DFT results

TaC (P63/mmc, #194), started as wurtzite by PET-OMat-S (machine-learned potential) -> GH 69.40 GPa, Young's modulus (Voigt–Reuss–Hill average) 190.0 GPa, energy difference ΔE vs. the rock salt (B1) structure 176.9 meV/atom [experiment: TaC (Fm-3m): shear modulus = 216 GPa (room-temperature experiment of Brown et al. 1966), Young's modulus = 560 GPa]